Simulation summary

| crystal | symmetry | system | functional | remark | volume [Å³/atom] | experiment |
|---|---|---|---|---|---|---|
| LaCu2Ni3 | P6/mmm | - | r²SCAN | - | 14 | - |
| SrCa₃Pb₂Sn₂O₁₂ | No. 1 | - | r²SCAN | - | 13 | - |
| As₄TeSe₃Cl₄ | No. 1 | - | PET-OMat-S+D3(BJ) (machine-learned potential) | - | 25 | - |
| YTiRh2 | P4/mmm | - | HSE06 | - | 17 | - |
| LiAg₂NbSe₄ | No. 111 | - | PBE0 | - | 31 | - |
| half-Heusler TiPtGe | No. 216 | - | mBEEF | - | 17 | - |
| BeTe | No. 136 | - | PET-OMAD-S (machine-learned potential) | - | 23 | - |
| Ga₄Al₂N₅Sb | No. 156 | - | GGA-PBEsol | - | 14 | - |
| Mg2PbSe4 | I-42m | - | MS-PBEl | - | 31 | - |
| Ti₂RhPtGa₂ | No. 187 | +1.6% biaxial strain parallel to (0001) | r²SCAN | - | 15 | - |
| WGe | P213 | - | r²SCAN | - | 15 | - |
| Zr₆Ti₄CuAg | No. 139 | - | PET-MAD-S 1.6 (machine-learned potential) | - | 20 | - |
| LuIn₂AuO₆ | No. 2 | - | HSE06 | - | 13 | - |
| K₃H₂F | No. 164 | - | PET-MAD-S 1.6 (machine-learned potential) | - | 21 | - |
| ZrSn3SSe7 | P3m1 | - | r²SCAN+D3(BJ) | - | 26 | - |
| MgAg₂Cu | No. 139 | +2.4% biaxial strain parallel to (110) | GGA-PBEsol | - | 16 | - |
| GaAl₂B₂N₅ | No. 160 | - | PET-MAD-S 1.6 (machine-learned potential) | - | 9 | - |
| Sr₂K₂NiO₂Te₂ | No. 139 | - | r²SCAN+rVV10 | not the ground state | 23 | - |
| GdSnN | P4/nmm | - | r²SCAN | - | 22 | - |
| Mg₂Zr₂Al | No. 139 | - | GGA-PBEsol | - | 21 | - |
| RbLi₂ScAs₂ | No. 164 | - | AM05 | - | 22 | - |
| NbO | No. 221 | - | HSE12s | - | 12 | volume 12.44 Å³/atom (diffraction) |
| LiSnSb | No. 156 | - | r²SCAN+rVV10 | - | 27 | - |
| Nb₆C₂N | No. 149 | - | GGA-PBEsol | - | 14 | - |